DFT results

According to PBE, ErPdAl in P-62m (remark: 4f moments left out) has a net magnetization of 0.0 μB/atom. According to PBEsol, V2Mn2AlC3 in P63/mmc has a net magnetization of 0.0 μB/atom. At the r2SCAN level, BaLu2F8 in C2/m shows a net magnetization of 0.0 μB/atom. According to r2SCAN+U, MgCoO2 in P21/m has a net magnetization of 0.0 μB/atom. At the r2SCAN+rVV10 level, Hg3S2 in C2/m shows a net magnetization of 0.0 μB/atom. At the r2SCAN+rVV10 level, Eu2SeCl2 in P-3m1 shows a net magnetization of 2.8 μB/atom. At the PBE level, Ta2CN2 in Cmcm shows a net magnetization of 0.0 μB/atom. According to r2SCAN, LuBeC in P42/mmc has a net magnetization of 0.0 μB/atom. At the r2SCAN level, YMn6AlSi5 in P4mm (remark: the magnetic order is undecided) shows a net magnetization of 0.3 μB/atom. In experiments on BaFeO3 (cubic perovskite, Pm-3m), the saturation moment per atom is 0.7 μB (powder, in a saturating field, magnetisation). At the r2SCAN+U level, BaFeO3 in C2/m shows a net magnetization of 0.0 μB/atom. At the r2SCAN level, PtAu3Sn6 in P3m1 shows a net magnetization of 0.0 μB/atom. At the r2SCAN+U level, KNiCoF6 in P4/nmm shows a net magnetization of 0.0 μB/atom. At the PBE level, PaHf2O6 in P42/mnm shows a net magnetization of 0.1 μB/atom. According to r2SCAN, YMnGa in P63/mmc has a net magnetization of 0.0 μB/atom. According to r2SCAN, RbInGa2 in Imm2 has a net magnetization of 0.0 μB/atom. At the PBE level, SmRu2 in P6/mmm (remark: 4f moments left out) shows a net magnetization of 0.0 μB/atom. Measurements on GdPt2 (Fd-3m) find a saturation moment per atom of 2.26 μB. At the r2SCAN level, GdPt2 in Fd-3m shows a net magnetization of 2.4 μB/atom. According to r2SCAN+rVV10, Tl2BaSnTe4 in I-42m has a net magnetization of 0.0 μB/atom. According to r2SCAN+rVV10, cesium auride (CsAu) in Pm-3m has a net magnetization of 0.0 μB/atom. At the r2SCAN+rVV10 level, ordered Cs0.5Li0.5RuO3 in P-31m shows a net magnetization of 0.0 μB/atom. According to r2SCAN, UZr3N4 in R-3m (remark: the magnetic order is undecided) has a net magnetization of 0.3 μB/atom. At the HSEsol level, LiBF4 in I-42m shows a net magnetization of 0.0 μB/atom. According to r2SCAN, RaMg2FeH8 in P-3m1 has a net magnetization of 0.0 μB/atom. According to r2SCAN+rVV10, Li2PtSe2 in Immm has a net magnetization of 0.0 μB/atom. According to r2SCAN+rVV10, Ca2LaN2 in P63/mmc has a net magnetization of 0.0 μB/atom. At the r2SCAN level, K4HgAs2 in R-3m shows a net magnetization of 0.0 μB/atom. According to r2SCAN+rVV10, TaO2Br2 in P-1 has a net magnetization of 0.0 μB/atom. At the PBE level, 2H-barium manganite in P63/mmc shows a net magnetization of 0.0 μB/atom. At the r2SCAN+rVV10 level, Cs2LiLuCl6 in Fm-3m shows a net magnetization of 0.0 μB/atom. At the PBE level, Nd5Sb3 in P63/mcm (remark: 4f moments left out) shows a net magnetization of 0.0 μB/atom. According to r2SCAN+U, CrB2O4 in I-4 (remark: the magnetic order is undecided) has a net magnetization of 0.6 μB/atom. According to r2SCAN+rVV10, LaNd2Ta3O12 in P21 (remark: 4f moments left out) has a net magnetization of 0.0 μB/atom.